Simulation summary

LuBiO2I2 (P4mm) was studied in LDA, where its mean electron mass equals 0.23 electron masses.
Within LDA, the Pd-Au-Zn compound Pd2Au2Zn (I4/mmm, No. 139) is found to have an energy of formation of -0.31 eV per atom.
wolframite-type NiMoO4 (P2/c, No. 13) (+2.4% strain along the [100] axis, no transverse cell relaxation) was studied in r2SCAN (remark: not the ground state), where its largest spin moment on one atom equals 1.664 μB, its energy relative to the unstrained cell equals 4.408 meV/atom and its uniaxial stress, positive in tension equals 5.523 GPa. In the lab, unstrained NiMoO4 (C2/m) shows an ordered moment of 1.62 μB (for Ni, 1.5 K, neutron powder diffraction).
Within PET-OMAD-S (machine-learned potential), the Ti-Rh-Pd compound TiRh2Pd (P4/mmm, No. 123) is found to have a shear modulus (Hill average) of 121.1 GPa, a Young's modulus (Hill average) of 308.6 GPa, an elastic constant C11 of 341.0 GPa, an elastic constant C12 of 168.9 GPa, an elastic constant C13 of 174.8 GPa and an elastic constant C33 of 333.6 GPa.